{"formula": "BiSbSe2Te", "sg": "R3m", "case": "+0.75% biaxial strain in the (0001) plane", "xc": "revPBE+D3", "atomic volume [Å³ per atom]": 29.7}
{"formula": "Bi₂TeSe", "sg": "P3m1", "xc": "rev-vdW-DF2", "atomic volume [Å³ per atom]": 32.3}
{"formula": "ZrC₂", "sg": "I4₁/amd", "xc": "GGA-PBE", "atomic volume [Å³ per atom]": 16.9}
{"formula": "ZnGeCSe", "sg": "I2₁2₁2₁", "case": "+4.5% biaxial strain in the (100) plane", "xc": "SevenNet-l3i5 (machine-learned potential)", "atomic volume [Å³ per atom]": 18.2}
{"formula": "MoW₃O₁₂", "sg": "I4mm", "case": "at 3 GPa", "xc": "PET-MAD-S 1.6 (machine-learned potential)", "atomic volume [Å³ per atom]": 13.6}
{"formula": "BaSrZrNbO6", "sg": "F-43m", "case": "-0.8% biaxial strain in the (110) plane", "xc": "GGA-PBEsol", "atomic volume [Å³ per atom]": 13.6}
{"formula": "AlIn₄Sb₅", "sg": "R3m", "xc": "optB88-vdW", "atomic volume [Å³ per atom]": 35.5}
{"formula": "NbS₂", "sg": "P6₃/mmc", "case": "at 8 GPa", "xc": "GFN1-xTB (tight binding)", "atomic volume [Å³ per atom]": 14.6}
{"formula": "NbCl₂Br₂", "sg": "Cm", "case": "at 1.5 GPa", "xc": "PBE+D3(BJ)", "atomic volume [Å³ per atom]": 24.7}
{"formula": "GaInPAs", "sg": "R3m", "case": "-0.5% biaxial strain in the (0001) plane", "xc": "GGA-PBEsol", "atomic volume [Å³ per atom]": 23.9}
{"formula": "ω-Ta", "sg": "P6/mmm", "xc": "PET-OMat-S (machine-learned potential)", "atomic volume [Å³ per atom]": 18.7, "lab value": "Ta (P-421m): volume = 18.41 Å³/atom (diffraction)"}
{"formula": "InAlAsSb", "sg": "R3m", "xc": "PET-OMAD-S (machine-learned potential)", "atomic volume [Å³ per atom]": 28.4}
{"formula": "Pt₂SSe₂Te", "sg": "P3m1", "xc": "LDA", "atomic volume [Å³ per atom]": 20.1}
{"formula": "TaScO₄", "sg": "Cmc2₁", "xc": "SevenNet-0 (machine-learned potential)", "atomic volume [Å³ per atom]": 13.1}
{"formula": "beta-pyrochlore Os₂CsO₆", "case": "+2% uniaxial strain along [001]", "xc": "SevenNet-0 (machine-learned potential)", "atomic volume [Å³ per atom]": 15.2}
{"formula": "HgCdSe₂", "sg": "P4̄m2", "xc": "GGA-PBE", "atomic volume [Å³ per atom]": 30.3}
{"formula": "Zn₃As₂S₂Cl₈", "sg": "C2/m", "xc": "PET-MAD-S 1.6 (machine-learned potential)", "atomic volume [Å³ per atom]": 27.9}
{"formula": "LaScO3", "sg": "P3m1", "xc": "GGA-PBEsol", "atomic volume [Å³ per atom]": 13.6, "lab value": "LaScO3 (Pnma): volume = 13.31 Å³/atom (diffraction)"}
{"formula": "TiZrS₄", "sg": "P3̄m1", "xc": "LDA", "atomic volume [Å³ per atom]": 19.2}
{"formula": "LiAlHf2O6", "sg": "Pmm2", "xc": "GGA-PBE", "atomic volume [Å³ per atom]": 12.9}
{"formula": "Ru₂SnPb₃O₉", "sg": "P4/mmm", "xc": "MACE-MPA-0 (machine-learned potential)", "atomic volume [Å³ per atom]": 13.3}
{"formula": "IrCo₃Si₄", "sg": "R3", "xc": "GGA-PBEsol", "atomic volume [Å³ per atom]": 11.3}
{"formula": "ZrPbN₂", "sg": "P3m1", "case": "at 6 GPa", "xc": "PET-OMAD-S+D3(BJ) (machine-learned potential)", "atomic volume [Å³ per atom]": 17.1}
{"formula": "BaPbZr2O6", "sg": "Amm2", "case": "+2.4% biaxial strain in the (001) plane", "xc": "GGA-PBE", "atomic volume [Å³ per atom]": 15.5}